First-principles data

compound, symmetry, system, theory, volume [Å³ per atom], experimental value
Li3Te4TaO12, P1, -, DFT-PBE, 14.7, -
MgZnBi4O12, Pm, -, PET-OMat-S+D3(BJ) (machine-learned potential), 13.6, -
B2 iron monoaluminide, -, -, DFT (LDA), 11.2, volume = 12.32 Å³/atom (diffraction)
EuZnSi2, "I41/amd, No. 141", -, PBE+U, 19.8, -
TaNbO5, Immm, at 3 GPa, MACE-MPA-0 (machine-learned potential), 14.1, -
Cu6GeGa, "Pmm2, No. 25", -, SevenNet-l3i5 (machine-learned potential), 12.7, -
ordered Sn0.5Si0.5C, "P3m1, No. 156", (0001) plane strained biaxially by +2.4%, MACE-MPA-0 (machine-learned potential), 13.9, -
PtNiSi2, "Pmn21, No. 31", (100) plane strained biaxially by -0.8%, DFT-PBE, 13.8, -
2H-tungsten telluride, "P63/mmc, No. 194", -, DFT (LDA), 23.9, -
La3Tl, "Pm-3m, No. 221", (001) plane strained biaxially by -1.2%, CHGNet 0.3.0 (machine-learned potential), 32.9, unstrained La3Tl (Pm-3m): volume = 32.39 Å³/atom (diffraction)
W (tungsten), "I4/mmm, No. 139", -, DFT-r2SCAN, 16.3, W (Im-3m): volume = 15.85 Å³/atom (diffraction)
InGa2P3, Imm2, -, GFN1-xTB (tight binding), 23.4, -
Cr3Ge, "Pm-3n, No. 223", uniaxial strain ∥ [110]: -3%, DFT-PBE, 11.8, -
MoSSe, "P-6m2, No. 187", uniaxial strain ∥ [11-20]: -1%, GFN1-xTB (tight binding), 18.9, -
ordered Sn0.5Si0.125Ge0.375, "P3m1, No. 156", (0001) plane strained biaxially by -1.5%, GFN1-xTB (tight binding), 27.8, -
LiMg2Pt, "Fm-3m, No. 225", -, PET-OMAD-S (machine-learned potential), 16.1, -
SnO2, Fd-3m, -, optB88-vdW, 29.5, SnO2 (P42/mnm): volume = 11.97 Å³/atom (diffraction)
pyrite-type platinum diantimonide, "Pa-3, No. 205", -, PET-OMat-S (machine-learned potential), 23.4, volume = 22.28 Å³/atom (diffraction)
ordered Al0.5Ga0.5B2N3, "Pm, No. 6", (001) plane strained biaxially by -2%, CHGNet 0.3.0 (machine-learned potential), 7.3, -
ordered CuAlS1.5Se0.5, "C2, No. 5", -, PET-MAD-S 1.6+D3(BJ) (machine-learned potential), 18.8, -
CeHf3Si4, Pm, -, DFT-PBEsol, 18.0, -
Si4C3Ge, "P63mc, No. 186", uniaxial strain ∥ [0001]: -3%, PET-OMat-S (machine-learned potential), 12.5, -
TaNb3P4, C2, -0.5% uniaxial strain along [100], DFT (LDA), 15.3, -
ordered Ta0.5Nb0.5P, "Pmm2, No. 25", -, PET-MAD-S 1.6 (machine-learned potential), 15.9, -